Simulation summary

Formula; Symmetry; Case; Theory; Remark; Result; measured
delta-MoN; P63mc; +1.5% biaxial strain in the (0001) plane; GGA-PBE; -; volume 10.3 Å³ per atom; unstrained MoN (P63mc): volume 10.01 Å³/atom (diffraction)
CuCo2; P-3m1; +2% isotropic strain within the (0001) plane; GGA-PBEsol; -; "density of states within about 0.2 eV of the Fermi level 0.750 states/eV per atom; mean Fermi velocity 3.680 10⁵ m/s; spin polarisation near the Fermi level -56.11 %; largest spin moment on one atom 1.604 μB; mean in-plane stress, positive in tension 8.198 GPa"; -
Heusler LiAg2Sn; Fm-3m; -; GGA-PBE; -; formation energy -0.23 eV per atom; -
W; Im-3m; -2% biaxial strain in the (001) plane; GFN1-xTB (tight binding); -; "energy relative to the unstrained cell 18.56 meV/atom; mean in-plane stress, positive in tension -8.500 GPa"; -
Sc3InAl2N6; P4mm; +0.8% biaxial strain in the (001) plane; GGA-PBE; -; volume 11.0 Å³ per atom; -
Al6GaBP8; P-42m; -; mBJ; -; electron effective mass 0.27 electron masses; -
Pb2Ga2ZrSr; Amm2; -; PET-OMat-S (machine-learned potential); -; volume 27.3 Å³ per atom; -
Fe8Zn3MgO16; P-4m2; -; PBE+U; -; formation energy -1.84 eV per atom; -
CoPtAl2; Imm2; -; MACE-MPA-0 (machine-learned potential); -; bulk modulus 192 GPa; -
NiNa2Cl4; I41/amd; -; GGA-PBEsol; -; computed band gap 0.00 eV; -
chromium(III) nitride; P-6m2; -1.2% isotropic strain within the (11-20) plane; AM05; -; volume 7.7 Å³ per atom; unstrained CrN (Fm-3m): volume 8.92 Å³/atom (diffraction)
alpha-quartz SiO2; P3221; -; PBEsol+D3(BJ); doubtful: it includes the strain energy of another functional's geometry; energy relative to the P6222 structure -12.37 meV/atom; -